Pd2Au (space group I4/mmm), neutral Au-on-Pd antisite, 27-atom cell
functional: r²SCAN+SOC
N(E) within ~0.4 eV of E$_F$: 1.048 states/eV per atom

LaCu4Ga6 (space group P-6m2), neutral Ga vacancy (12-fold site), 33-atom cell
functional: r²SCAN+D4
N(E) within ~0.4 eV of E$_F$: 0.288 states/eV per atom

hexagonal Mn3Sn (space group P63/mmc)
functional: HSE06
N(E) within ~0.4 eV of E$_F$: 0.504 states/eV per atom
spin polarisation in the vicinity of the Fermi level: -56.97 %
largest on-site spin moment: 4.141 μ_B
experiment: ordered moment 2.54 μB (single crystal, for Mn, single-crystal neutron diffraction at 300 K)

monoclinic FePtTe₄ (space group #10)
functional: HSE06
magnetic moment: 0.18 μB/atom

Hf$_2$Mn$_3$Ga (space group R$\bar{3}$m, No. 166)
functional: r²SCAN-L
N(E) within ~0.4 eV of E$_F$: 1.045 states/eV per atom

Sc$_4$FeBi (001) (space group C2/c, No. 15), d$_{slab}$ = 10.3 Å
functional: r2SCAN
surface energy σ: 1.35 J m-2

EuCuGa$_3$ (100) (space group I4mm, No. 107), d$_{slab}$ = 6.3 Å
functional: HSE06
remark: not the ground state
magnetic moment: 1.41 μB/atom

Co$_3$Pd$_2$CuSe$_8$ (space group R3m, No. 160)
functional: PBEsol
unit cell dimension a: 7.008 angstrom
unit-cell edge length c: 17.78 angstrom

Ti$_2$WCo$_3$Ge$_3$ (space group Amm2, No. 38)
functional: PBEsol
N(E) within ~0.4 eV of E$_F$: 0.828 states/eV per atom
spin polarisation in the vicinity of the Fermi level: -3.10 %
largest on-site spin moment: 0.359 μ_B

RbLiCl2 (space group Cmcm), (100) surface, 10.2 Å film
functional: PET-OMat-S+D3(BJ) (machine-learned potential)
surface energy σ: 0.36 J m-2

CrFCl$_2$ (space group Immm, No. 71), Br dopant on a Cl site, substituted fraction x = 1/16
functional: GW (G0W0 from r²SCAN)
calculated largest spacing between adjacent energy levels near the Fermi level: 4.231 eV
calculated gap between the highest occupied and lowest unoccupied levels: 4.231 eV

LaAuIn, (001)-oriented slab, approximately 12 Å thick, indexed in the ordered unit cell, with Ca on the outermost La sites
functional: PBEsol
N(E) within ~0.2 eV of E$_F$: 0.727 states/eV per atom

Ce2N2Se (space group P-3m1), (10-11) surface, 15.1 Å film
functional: TASK
ionization potential (IP): 2.35 eV

InGa3AlSb5 (space group Cm), (010) surface, 8.8 Å film
functional: BLYP
CBM depth below vacuum: 3.45 eV

La3Te4 (space group I-43d), neutral Ar interstitial, 28-atom cell
functional: r2SCAN
largest displacement of a host atom: 0.343 angstrom

AgInSeTe (space group R3m)
functional: PBEsol
elastic-constant Debye temperature T$_D$: 135.4 K

Y$_2$Au$_2$Bi (space group P4/mbm, No. 127)
functional: r2SCAN
formation energy: -0.90 eV atom⁻¹

In$_3$Ga$_6$As$_8$Te (space group Cm, No. 8), near configuration
functional: BEEF-vdW
remark: doubtful: it includes the strain energy of another functional's geometry
binding energy E$_b$ of the defect pair (negative for attraction): 0.506 eV

Mg2VI6 (space group P-1)
functional: DSH
calculated largest spacing between adjacent energy levels near the Fermi level: 4.899 eV
calculated gap between the highest occupied and lowest unoccupied levels: 4.899 eV
largest on-site spin moment: 2.731 μ_B

tungsten diphosphide (space group C2/m, No. 12), Ta dopant on a W site, substituted fraction x = 1/12
functional: PBEsol
substitutional energy: -0.69 eV

LaPd$_2$SbP (space group Cmme, No. 67), Cu dopant on a Pd site (5-fold site), substituted fraction x = 1/12
functional: r2SCAN
substitutional energy: 0.92 eV

Ca$_2$CuGe$_2$ (space group C2/m, No. 12), Hf dopant on a Ca site (11-fold site), substituted fraction x = 1/12
functional: BEEF-vdW
remark: doubtful: it includes the strain energy of another functional's geometry
substitutional energy: 0.74 eV

ZrPtCuAl (space group F$\bar{4}$3m, No. 216)
functional: PET-OMAD-S (machine-learned potential)
remark: without LO-TO splitting
maximum zone-center phonon frequency (no LO-TO splitting): 248 cm-1

LaGa$_2$Si$_2$ (space group P$\bar{3}$m1, No. 164)
functional: vdW-DF-C09
N(E) within ~0.4 eV of E$_F$: 0.368 states/eV per atom

strontium orthosilicate (space group Fddd, No. 70), Sn dopant on a Si site, substituted fraction x = 1/6
functional: r²SCAN+rVV10
calculated largest spacing between adjacent energy levels near the Fermi level: 3.953 eV
calculated gap between the highest occupied and lowest unoccupied levels: 3.953 eV

Ca$_2$AuGa (010) (space group Amm2, No. 38), d$_{slab}$ = 6.1 Å
functional: r²SCAN+SOC
surface energy σ: 0.80 J m-2

Ir$_2$Ni (110) (space group Immm, No. 71), d$_{slab}$ = 13.0 Å
functional: r2SCAN
N(E) within ~0.2 eV of E$_F$: 1.113 states/eV per atom

ordered SnSe$_{1.5}$Te$_{0.5}$ (space group Pmn2$_1$, No. 31), isolated sheet, 2L
functional: LDA
remark: doubtful
ionization potential (IP): 5.45 eV

TaVMo (100) (space group P4/nmm, No. 129), d$_{slab}$ = 7.8 Å
functional: r²SCAN+SOC
N(E) within ~0.2 eV of E$_F$: 0.849 states/eV per atom

AgCuAl$_3$ (11$\bar{2}$0) (space group P$\bar{3}$m1, No. 164), d$_{slab}$ = 8.4 Å
functional: BLYP
remark: doubtful: it includes the strain energy of another functional's geometry
surface energy σ: 0.33 J m-2

Mn2AgAl3 (space group P4/mmm), neutral Al vacancy (next to 4 Al and 8 Mn), 24-atom cell, from the pure elements
functional: SevenNet-l3i5 (machine-learned potential)
formation energy: 2.54 eV

MoCo$_3$Si$_4$ (space group R3, No. 146)
functional: r2SCAN
formation energy: -0.31 eV atom⁻¹